DFT results

Compound & Symmetry & System & Method & Remark & Net magnetic moment [μB per atom] & observed \\
\hline
MnGa4 & Im-3m & +1% biaxial strain in the (111) plane & PBEsol & - & 0.0 & - \\
alpha-Sr$_{2}$VO$_{4}$ & I4/mmm, No. 139 & - & PBEsol+SOC & - & 0.1 & - \\
Cs$_{2}$NiPdCoS$_{4}$ & C2/m, No. 12 & - & N12 & - & 0.1 & - \\
YCo$_{2}$P$_{2}$ & Fmmm, No. 69 & - & LDA & - & 0.2 & - \\
CrAsS$_{4}$ & C2/m, No. 12 & - & MS-PBEl & - & 0.4 & - \\
Fe$_{4}$PtNi & Cmmm, No. 65 & - & r2SCAN & - & 2.1 & - \\
CaRhCoP$_{2}$ & I$\bar{4}$m2, No. 119 & [110], [001] shear strain component = +3% & PBEsol & - & 0.1 & - \\
LiBaAgVSe$_{4}$ & I$\bar{4}$, No. 82 & - & HSE06 & - & 0.1 & - \\
TaVMn4Ga2 & I4/mmm & - & PBEsol+SOC & doubtful & 0.6 & - \\
CoPt3 & Pm-3m & +3% biaxial strain in the (001) plane & LDA & - & 0.7 & unstrained Co0.25Pt0.75 (Pm-3m): saturation moment per atom = 0.7 μB \\
CoPt$_{2}$Ni & P2/m, No. 10 & (001) biaxial strain, ε$_{∥}$ = +2.4%, ε$_{⊥}$ = 0 & WC & - & 0.8 & - \\
L12 FePd$_{3}$ & - & (110) biaxial strain, ε$_{∥}$ = +4.5%, ε$_{⊥}$ = 0 & r2SCAN & - & 1.1 & unstrained FePd3 (Cu3Au type, Pm-3m): saturation moment per atom = 1.09 μB (0 K, ordered state) \\